DFT results

We ran r²SCAN-L on a neutral vanadium-on-Nb antisite in cubic NbV4In (F-43m, #216) (24-atom cell, from the pure elements) and found that its formation enthalpy is 0.69 eV.
We ran r²SCAN on the (11-20) surface of rhombohedral CaZrNi2Sb2 (R3m, #160) (4.3 Å film) and found that its average nearest-neighbor distance is 2.495 Å, its film thickness (nucleus to nucleus) is 2.785 Å and its separation of the closest pair of atoms is 2.321 Å.
When a slab model of the (100) surface of Cr5Mn (about 13 Å thick ({100} on the underlying cubic axes), with Mo for the outermost Cr) is calculated with LDA, the workfunction is 5.05 eV.
When the (110) surface of orthorhombic ScIrGa2 (Cmcm, #63) (3.8 Å film) is calculated with PBEsol, the surface energy is 1.72 J/m^2.
When the neutral point defect V_S (next to 1 Cd and 3 Zn) in rhombohedral CdZn2S3 (R3m, #160) (24-atom cell, from the pure elements) is calculated with LDA (remark: doubtful: it includes the strain energy of another functional's geometry), the formation enthalpy is 4.55 eV.
When the point defect Rh_Pt (site 3 of 3) in a sheet of VPt3S2Se6 (16.7% Rh) is calculated with HSE06, the theoretical largest gap near EF is 0.829 eV, the theoretical occupied-unoccupied gap is 0.829 eV, the total magnetization of the cell is 1 μB and the maximum atom-resolved spin moment is 1.220 μB.
We ran LDA+SOC on tetragonal La2FeAlC (P4/mmm, #123) and found that its density of states within about 0.4 eV of the Fermi energy is 0.829 states/eV per atom, its maximum atom-resolved spin moment is 0.224 μB and its maximum on-site orbital magnetic moment (absolute value) is 0.029 μB.
We ran LDA on the point defect Ir_Cu in hexagonal delafossite YCuO2 (25% Ir) (remark: doubtful: the moment doesn't fit the electron count, so bands are partly filled on this k-mesh) and found that its total magnetization of the cell is 1.156 μB and its maximum atom-resolved spin moment is 0.990 μB.
We ran PBEsol on the (001) surface of tetragonal NiAu8 (I4/mmm, #139) (4.0 Å film) and found that its average nearest-neighbor distance is 2.704 Å, its film thickness (nucleus to nucleus) is 2.136 Å and its separation of the closest pair of atoms is 2.625 Å.
We ran MACE-MPA-0+D3(BJ) (machine-learned potential) on the (11-20) surface of rhombohedral Al2PSb (R3m, #160) (8.2 Å film) and found that its surface energy is 0.73 J/m^2.
We ran vdW-DF-C09 on rhombohedral Bi2PoSe2 (R3m, #160) and found that its ΔHf is -0.35 eV per atom.
When the (110) surface of tetragonal Hf5CoZn4 (P4/mmm, #123) (9.1 Å film) is calculated with PBEsol, the workfunction is 4.33 eV.
We ran r²SCAN+D4 on the (100) surface of tetragonal In5P2As3 (I-4m2, #119) (6.4 Å film) and found that its electron affinity (EA) is 4.44 eV.
We ran HSEsol on the (010) surface of In2Al2PSb3 (Cm) (6.6 Å film) and found that its electron affinity (EA) is 4.61 eV.
We ran HSE06 on the (001) surface of orthorhombic TiCoAl (Cmcm, #63) (6.0 Å film) (remark: doubtful: it includes the strain energy of another functional's geometry) and found that its surface energy is 2.25 J/m^2.
When the point defect Si_Ga in tetragonal Zr2InGa2 (P4/mbm, #127) (25% Si) is calculated with HSE06, the density of states within about 0.4 eV of the Fermi energy is 0.463 states/eV per atom.
When the (110) surface of orthorhombic Nb2W2Mo (Fmm2, #42) (7.8 Å film) is calculated with AM05, the density of states within about 0.2 eV of the Fermi energy is 0.952 states/eV per atom.
We ran r²SCAN on monoclinic Y2V2O7 (C2/m, #12) and found that its volume per atom is 14.4 Å³ per atom.
We ran PBEsol+U on the neutral point defect v_O (site 3 of 3) in monoclinic barium metavanadate (C2/m, #12) (27-atom cell) and found that its total magnetization of the cell is 2 μB and its maximum atom-resolved spin moment is 1.715 μB.
When monoclinic ZrTi3Co2Ge2 (Pm, #6) is calculated with PET-OMat-S (machine-learned potential), the G_Hill is 66.39 GPa, the Hill Young's modulus EH is 172.0 GPa, the highest Γ-point phonon frequency of the simulation cell is 279.8 cm⁻¹, the Hill-averaged Poisson ratio is 0.295, the vL (polycrystal) is 5.894 km/s and the polycrystalline shear wave velocity is 3.176 km/s.
When the (100) surface of tetragonal ruthenia (P4_2/mnm, #136) (4.5 Å film) is calculated with MACE-MPA-0 (machine-learned potential), the surface energy is 1.32 J/m^2.
When the neutral point defect V_Ba in hexagonal Ba2Ag2AsSb (P-6m2, #187) (24-atom cell) is calculated with r²SCAN+D4 (remark: doubtful), the theoretical largest gap near EF is 0.343 eV.
When monoclinic Mg2Cd3Te5 (C2, #5) is calculated with HSE03, the theoretical lowest direct bandgap is 2.012 eV. In the lab, Cd0.6Mg0.4Te (alloy, F-43m) shows a band gap of 2.35 eV (film, 5 K).
When a neutral Co vacancy in Sr2RuCoO6 (C2/m) (40-atom cell, from the pure elements) is calculated with r²SCAN+rVV10 (remark: doubtful: it includes the strain energy of another functional's geometry), the formation enthalpy is 4.72 eV.